| Crystal | Space group | System | Functional | Remark | Result | observed |
|---|---|---|---|---|---|---|
| NbMoS4 | - | Al(Mo) in a sheet, biaxial strain ε∥ = +4%, Al doping level 25% | r2SCAN+rVV10 | - | electron work function 6.18 eV | - |
| SrMg2Sn2(100) surface | P4/nmm, no. 129 | thickness t = 7.1 Å | HSE06 hybrid DFT | doubtful: it includes the strain energy of another functional's geometry | γ_surf 0.60 J/m² | - |
| Fe3ZnAl4 | P4/mmm, no. 123 | - | PBEsol+DMFT | - | maximum PM-phase persistent d-shell moment 1.132 μB; maximum instantaneous local moment of a d shell 1.938 μB | - |
| Zr4TiC5(001) surface | I4/mmm, no. 139 | thickness t = 11.5 Å | r2SCAN+SOC | - | electron work function 4.08 eV | - |
| L12 TiPt3 | - | Ce(Ti), site fraction 1/8 | SevenNet-0 (machine-learned potential) | - | energy of substitution -0.24 eV | - |
| SrAuP | Pmmm, no. 47 | neutral V(Sr) (next to 4 Au and 8 P), 24 atoms/cell | DFT (PBEsol) | - | D(E) averaged from about 0.4 eV below to about 0.4 eV above EF 0.322 states/eV per atom | - |
| SiO2 | Ibam, no. 72 | - | B3LYP | - | calculated largest eigenvalue gap in the neighborhood of the Fermi level 7.781 eV; calculated E_LUMO − E_HOMO 7.781 eV | SiO2 (phase not stated): band gap = 9.0 eV (300 K) |
| Zn2In3AlO8 | R-3m | Pb substituting for In, 1 in 6 | DFT-LDA | doubtful: it includes the strain energy of another functional's geometry | energy of substitution 2.64 eV | - |
| ZrMnP | Pnma, no. 62 | - | HSE12 | - | total magnetic moment per atom 0.95 μ_B/atom | net moment = 0.633 μB/atom (at 50 K, by magnetometry, on a single crystal) |
| BaSrNH | Cm, no. 8 | - | HSE06 hybrid DFT | doubtful: it includes the strain energy of another functional's geometry | enthalpy of mixing ΔH_mix from the P-3m1 end members Ba2NH and Sr2NH 4.933 meV atom⁻¹ | - |
| Pd5Au2Cu | Pbam, no. 55 | neutral Au(Cu), supercell size: 32 atoms, reference: pure elements | optPBE-vdW | doubtful: it includes the strain energy of another functional's geometry | ΔEf 0.41 eV | - |
| CrSnO2 | R-3m, no. 166 | F(O), site fraction 1/14 | PBEsol+DMFT | - | maximum PM-phase persistent d-shell moment 2.940 μB; maximum instantaneous local moment of a d shell 3.072 μB | - |